K2CeY2Zr2O10 [I4/mmm]
functional: DFT (r2SCAN)
weighted surface energy of the Wulff shape: 0.53 J/m^2
surface area fraction of the dominant form on the equilibrium crystal shape: 59 %
flatness of the Wulff polyhedron: 3.46
elongation of the Wulff shape: 1
ECS sphericity: 0.71
formation energy of a 5-nanometer particle: -3.315 eV atom⁻¹

Y2Te3O12 [Pbcn]
functional: DFT (r2SCAN)
E_ST (hole): 1.07 eV
ε_STH − ε_VBM: 2.68 eV
O-centered hole polaron level depth: 2.68 eV

BaPaTaO6 [Pna2_1]
functional: DFT (r2SCAN)
total magnetic moment per atom: 0.00 μB/atom

Cd3Te2Br2 [P4_2/nmc]
functional: G0W0 from r2SCAN (with r2SCAN's spin-orbit coupling added)
computed E_g^dir (G0W0+SOC): 2.11 eV
computed direct QP gap minus fundamental QP gap (G_0W_0, SOC included): 0.00 eV

Sc6Al2N [Fm-3m]
functional: DFT (r2SCAN)
remark: the magnetic order is undecided
highest magnetic moment on any atom: 0.06 μB
μ_0M_s: 0.06 T
absolute value of the spin polarization at E_F: 2 %
FM stabilisation energy against the most favourable competing order: 1 meV per magnetic atom

HgZnGe2O6 [C2/c]
functional: DFT (r2SCAN)
formation energy per atom: -1.47 eV atom⁻¹

CaLu2O4(110) surface [Cmcm]
functional: DFT (r2SCAN)
surface formation energy: 1.42 J/m^2

GaAl(BO3)2 [Cc]
functional: hybrid DFT (HSE06)
computed E_g (direct): 6.17 eV
computed band gap with SOC: 6.17 eV

Ta2WO3 [P4/mmm]
functional: DFT (r2SCAN)
total magnetic moment per atom: 0.00 μB/atom

Sr3La2Co4FeO15 [R3m]
functional: DFT (r2SCAN)
highest magnetic moment on any atom: 3.36 μB
μ_0M_s: 0.51 T
absolute value of the spin polarization at E_F: 27 %
FM stabilisation energy against the most favourable competing order: 30 meV per magnetic atom

YCuAs2 [P4/nmm], (112) surface
functional: r2SCAN+rVV10
surface formation energy: 1.19 J/m^2

KPtGa2 [P-3m1]
functional: r2SCAN+rVV10
computed band gap E_g: 0.00 eV

LiCrF6 [R-3]
functional: r2SCAN+U
formation energy per atom: -2.56 eV atom⁻¹

Sm2O2(CO3) [C2/c]
functional: DFT (r2SCAN)
remark: 4f levels left out
computed band gap E_g: 4.72 eV

inverse spinel dizinc stannate [P4_122]
functional: DFT (r2SCAN)
total magnetic moment per atom: 0.00 μB/atom

LaPtCu4(110) surface [F-43m]
functional: DFT (r2SCAN)
workfunction: 3.40 eV

GdSc22CrTe12S24 [Pmm2]
functional: hybrid DFT (HSE06)
computed band gap E_g: 1.43 eV

AlVO3 [R3c]
functional: DFT (r2SCAN)
total magnetic moment per atom: 0.40 μB/atom

bismuth orthotantalate [Pnna]
functional: hybrid DFT (HSE06)
computed band gap E_g: 4.46 eV
experimental value: BiTaO4 (phase not stated): band gap 2.7 eV

LiCa2Ge3 [Fmmm]
functional: DFT (PBEsol)
formation energy per atom: -0.56 eV atom⁻¹

Ba2Mg4Ni6Cu3 [R-3m]
functional: DFT (r2SCAN)
γ (most stable face and termination): 0.13 J/m^2
work function Φ for the most stable facet and termination: 1.93 eV

Ba3In(BO3)3(02-21) surface [R-3]
functional: DFT (r2SCAN)
surface formation energy: 0.91 J/m^2

NiRu8Zn7Sb8(111) surface [Fm-3m], ISPIN = 1
functional: r2SCAN+rVV10
surface formation energy: 1.51 J/m^2

HfV(PO4)3 [R-3], interstitial Ag atom
functional: DFT (r2SCAN)
relaxation volume Ω_rel of an interstitial silver atom: 2.8 Å^3
change in total cell magnetisation on addition of one silver atom: 1 μB

VSb2I2(01-13) surface [P-3m1]
functional: r2SCAN+rVV10
surface formation energy: 0.46 J/m^2

LiSrAs [P-6m2]
functional: hybrid DFT (HSE06)
computed band gap E_g: 1.21 eV

Hf9N10H2 [P-1]
functional: DFT (r2SCAN)
modulus of rigidity (G): 150 GPa
Young's modulus E: 371 GPa

π-SnSe [P213]
functional: hybrid DFT (HSE06)
computed band gap E_g: 1.61 eV
experimental value: SnSe (cubic pi-SnS type, 64 atoms per cell, P213): band gap 1.28 eV (nanostructure, UV-vis-NIR absorption)

Sr2NiO4 [Pbam]
functional: DFT (r2SCAN)
formation energy per atom: -2.02 eV atom⁻¹

Cs2AgTaTe4 [Fddd]
functional: r2SCAN+rVV10
modulus of rigidity (G): 5 GPa
Young's modulus E: 14 GPa

GaRhSe3 [Pnma]
functional: DFT (r2SCAN)
density: 5.62 g/cm³
ΔE vs. competing phases: -13 meV per atom
cohesion energy: 3.79 eV atom⁻¹

LaAg16Ga8Al7Se32 [P-4]
functional: DFT (r2SCAN)
formation energy per atom: -0.67 eV atom⁻¹